DFT results

Calculations on Ca2Al2Se5 (calcium aluminum selenide) (P-3m1) (+0.5% biaxial strain in the (0001) plane) with MACE-MPA-0+D3(BJ) (machine-learned potential) yield a strain energy of 0.346 meV/atom and a mean biaxial stress (tension positive) of 0.425 GPa.

Calculations on L10 PtV (-1% uniaxial strain along [001]) with PET-OMat-S (machine-learned potential) (remark: without LO-TO splitting) yield a top zone-centre optical mode of 219 1/cm.

With r2SCAN meta-GGA, we obtain for TaWC (Cm) a formation energy of -0.41 eV per atom.

Calculations on Zn2GaAl3O8 (zinc gallium aluminum oxide) (R-3m) (+2.4% biaxial strain in the (0001) plane) with r2SCAN meta-GGA yield a lattice strain Δd/d_0 of the (0001) planes of -1.341 %.

With r2SCAN meta-GGA, we obtain for Ca2MgAl6C6 (calcium magnesium aluminum carbide) (P-31m) a formation energy of -0.34 eV per atom.

Calculations on rocksalt TiC (Fm-3m) (+0.5% uniaxial strain along [110]) with HSE06 hybrid DFT yield a cell volume per atom of 10.0 Å3/atom. Experiment gives unstrained TiC (Fm-3m) a volume of 10.13 Å³/atom (diffraction).

With HSE06 hybrid DFT, we obtain for ScYN2 (scandium yttrium nitride) (Pmmn) (on the lattice of ScInN2) a calculated band gap E_g of 0.79 eV.

Calculations on YNi2 (Fd-3m) (on the lattice of CmNi2) with r2SCAN meta-GGA yield a net magnetic moment μ of 0.00 Bohr magnetons per atom.

Calculations on YCoAl2 (Cmcm) (+1.5% uniaxial strain along [100]) with AM05 yield an electronic density of states near the Fermi level (within about 0.2 eV) of 0.746 states/eV per atom, a strain energy of 1.153 meV/atom and a uniaxial stress (+ tensile, − compressive) of 1.530 GPa.

Calculations on In2GaAl3Sb6 (P31m) with DSH yield a calculated band gap E_g of 1.20 eV.

With PET-OMAD-S (machine-learned potential), we obtain for In2Ga2AlP5 (indium gallium aluminum phosphide) (R3m) (remark: without LO-TO splitting) a top zone-centre optical mode of 433 1/cm.

Calculations on HfZrAu4Cu2Zn4 (C2/m) with DFT (PBEsol) yield an aggregate shear-wave velocity V_S of 1.379 km s⁻¹ and a Debye temperature Θ_D from the average sound velocity of 185.1 K.

With HSE06 hybrid DFT, we obtain for Ga5Al3N8 (R3m) a formation energy of -0.89 eV per atom.

Calculations on ZrSe2 (zirconium selenide) (Pbca) with DFT-LDA yield a cell volume per atom of 21.8 Å3/atom.

With OFR2, we obtain for VF3 (vanadium fluoride) (Pm-3m) a net magnetic moment μ of 0.50 Bohr magnetons per atom.

With r2SCAN meta-GGA, we obtain for intermetallic CoNi2AgAl4 (P4/mmm) an ab-plane electron-phonon resistivity at 300 K of 11.76 μΩ cm, a phonon-induced electrical resistivity in the c direction at 300 K of 13.01 μΩ cm, a λ of 0.408 and an electronic MFP λ_e (T = 300 K) of 10.85 nm.